Computed values

Within HSE06, cubic Sr2NiWO6 (Fm-3m) is found to have a calculated band gap of 3.8 eV. In experiments on Sr2NiWO6 (I4/m), the band gap is 3.3 eV (powder, UV-vis diffuse reflectance).
InNbP2I2 (P2/m) (at 3 GPa) was studied in PBE+D3(BJ), where its maximum first-shell bond length around niobium equals 2.432 Å and its relative change in volume ΔV/V0 equals -6.938 %.
Within PBEsol, Al2PAs (P3m1) is found to have a static dielectric constant ε0 of 11.
Sc2InAl2N5 (R-3m) (+3% shear strain between [11-20] and [1-100]) was studied in PBE (remark: doubtful), where its average electron effective mass equals 0.40 m_0.
Within PBE, IrPdSi2 (Pmm2) is found to have a formation enthalpy of -0.5 eV per atom.
Within HSE06@PBE, InZnSiN3 (Cc) (+2.4% biaxial strain in the (001) plane) is found to have a calculated smallest direct gap of 3.028 eV.
Within PBEsol, ZrMnSn2 (Pmm2) (spins alternating (010) planes) is found to have a crystal density of 7.926 g/cm3 and an average distance from each atom to its closest neighbor of 2.861 Å.
Within PBE+D3(BJ), W4S3Se5 (Cm) (Cm order with 55% unlike pairs) is found to have a cell volume per atom of 19 Å3/atom.